- tetragonal Cs2HgS2 (space group I4/mmm, No. 139): PET-OMat-S (machine-learned potential) volume 44.9 Å³/atom
- tetragonal Cs2H4Pb (space group I4/mmm, No. 139): HSE06 calculated band gap 0.60 eV
- triclinic AgAlTe3Zn (space group P1, No. 1): r2SCAN volume 30.0 Å³/atom
- NaBiHf2O6 (space group R3): r2SCAN+D3(BJ)-ATM mean electronic relative permittivity 4.614, long-wavelength refractive index (mean over directions) 2.148, birefringence (extraordinary less ordinary index) -0.082
- rhombohedral ordered MgSe0.5Te0.5 (space group R-3m, No. 166), +1% uniaxial strain along [1-100]: SOGGA11 energy relative to the unstrained cell 0.585 meV/atom, uniaxial stress, positive in tension 0.870 GPa
- trigonal S3SeSn4Te4 (space group P3m1, No. 156): HSEsol+SOC calculated band gap 0.00 eV
- HfZrS4 (space group P-3m1): TASK calculated smallest direct gap 2.234 eV
- orthorhombic Al2NiTi (space group Cmcm, No. 63): PET-OMat-S (machine-learned potential) volume 14.6 Å³/atom
- Hf2IrNi3 (space group R-3m): HISS calculated band gap 0.00 eV
- rhombohedral F6FeSn (space group R-3, No. 148): HSE06 magnetic moment 0.50 μB/atom
- Au2InScSe3S (space group P1): r2SCAN-L (remark: doubtful) hole mass (harmonic mean over directions) 0.916 m_e
- monoclinic BiO4Sb (space group Cm, No. 8): MACE-MPA-0 (machine-learned potential) lowest optical phonon at the zone centre (negative if imaginary) 98.46 cm⁻¹
- monoclinic Cd3S2Sb3Sc3Se (space group Cm, No. 8): HSE06 calculated band gap 1.22 eV
- orthorhombic B2Ru, +0.75% shear strain between [001] and [100]: r2SCAN (remark: without LO-TO splitting) highest zone-center phonon 833 cm-1
- CsCl-type FeSi, +2% biaxial strain in the (110) plane, other dimensions held: TM energy relative to the unstrained cell 14.83 meV/atom, mean in-plane stress, positive in tension 11.00 GPa
- tetragonal CCdN2 (space group I-42d, No. 122), -0.75% biaxial strain in the (100) plane: HSE06 lattice constant c 5.564 Å, density 3.710 g/cm³, mean distance to the nearest neighbour 1.466 Å, shortest distance from N to its first shell of neighbours 1.221 Å, longest distance from N to its first shell of neighbours 1.221 Å, strain normal to the (100) plane 1.401 %
- tetragonal Ga2Te4Zn (space group P-42m, No. 111): r2SCAN (remark: doubtful) mean electronic relative permittivity 9.178, long-wavelength refractive index (mean over directions) 3.030
- trigonal InK2S4Sc (space group P-3m1, No. 164): HSE06 bulk modulus 51 GPa
- triclinic NO2 (space group P-1, No. 2): r2SCAN+D3(BJ) (remark: doubtful: two programs disagree under rVV10) volume 12.9 Å³/atom [lab value: NO2 (P21/c): volume 13.54 Å³/atom (228 K, diffraction)]
- tetragonal Ba2InZn (space group P4/mmm, No. 123): WC density of states within about 0.2 eV of the Fermi level 0.717 states/eV per atom, mean Fermi velocity 4.210 10⁵ m/s
- trigonal CGe5Si2 (space group P3m1, No. 156): r2SCAN (remark: without LO-TO splitting) highest zone-center phonon 743 cm-1
- tetragonal ordered Sr0.8Ca0.2S (space group I4/mmm, No. 139): r2SCAN+D4 calculated band gap 2.89 eV
- tetragonal Pd2Ti (space group I4/mmm, No. 139), -2% uniaxial strain along [001]: HSE06 volume 15.1 Å³/atom
- Ti2ZrC3 (space group Immm): r2SCAN volume 11.2 Å³/atom